Task: estimate the rVV10 result for a sheet of WSnS4 (Cm) (3 layers).
Answer: work function Φ 6.01 eV

Q: What does r²SCAN give for V_{Ru}^0 in Ru1 Zr5 (P4/mmm) (24-atom cell, Zr-rich)?
A: The formation enthalpy is 0.81 eV.

Task: estimate the rVV10 result for an atomically thin sheet of Bi1 Ga1 Sb2 Se6 (Cm) (3 layers).
Answer: energy of cleavage 0.41 J/m²

Q: What does r²SCAN give for the Br1 F2 Hg1 Rb1 (1 1 0) surface (P21/m) (11.7 Å film)?
A: The mean nearest-neighbour distance is 2.344 Å, the film thickness (nucleus to nucleus) is 9.635 Å and the min. internuclear distance is 2.102 Å.

Task: estimate the r²SCAN result for I_{Mg}^0 (site 1 of 2) in Ag1 I1 Mg2 O6 (R3) (40-atom cell, from the pure elements).
Answer: formation enthalpy 8.51 eV

Task: estimate the GGA-PBEsol result for K_{i}^0 in Cd1 Cs1 F5 K2 (Immm) (36-atom cell, from the pure elements).
Answer: formation enthalpy 0.95 eV

Q: What does BLYP give for Ag2 Mg1 S4 Si1 (Fmm2)?
A: The me* is 0.24 m_e.

Q: What does TM give for Mo4 Ni1 W1 (P-1)?
A: The electronic density of states near the Fermi level (within about 0.4 eV) is 1.039 states/eV per atom.

Q: What does ωB97X give for Cu2SnS2Se (Cm)?
A: The calculated largest Eg near the Fermi energy is 5.401 eV and the calculated energy of the lowest unoccupied state relative to the highest occupied state is 5.401 eV.

Task: estimate the GGA-PBEsol result for Ga_{Al} (site 2 of 3) in Al6 Fe1 (Cmcm) (1 in 24).
Answer: substitution energy 0.08 eV

Task: estimate the HSE result for a neutral O vacancy (site 6 of 7) in Sr3LaTaAl3O12 (Amm2) (40-atom cell, from the pure elements) (remark: doubtful: it includes the strain energy of another functional's geometry).
Answer: formation enthalpy -1.36 eV

Task: estimate the rev-vdW-DF2 result for Ge substituting for Nb (site 1 of 2) in NbSe2 (P63/mmc) (1 in 12) (remark: doubtful: it includes the strain energy of another functional's geometry).
Answer: substitution energy 2.84 eV

Q: What does r²SCAN give for the Pt1 Zn3 (1 0 0) surface (Pmmn) (6.5 Å film)?
A: The electronic density of states near the Fermi level (within about 0.2 eV) is 0.347 states/eV per atom.

Q: What does GGA-PBEsol give for V_{I}^0 (1-fold site) in I5 K2 Mn1 (I4mm) (32-atom cell)?
A: The total spin moment ms of the cell is 17 μB and the highest spin moment of any atom is 4.001 μB.

Task: estimate the GGA-PBEsol result for CoPt2Ni2 (I4mm).
Answer: electronic density of states near the Fermi level (within about 0.4 eV) 1.343 states/eV per atom, spin polarization near EF -44.93 % and highest spin moment of any atom 1.863 μB

Task: estimate the GGA-PBEsol result for the Pb2 Se1 Te1 (1 1 0) surface (Pmn21) (12.6 Å film).
Answer: calculated band gap 0.46 eV
In experiments on bulk PbSe0.5Te0.5 (alloy, Fm-3m), the band gap is 0.3 eV (300 K, optical gap).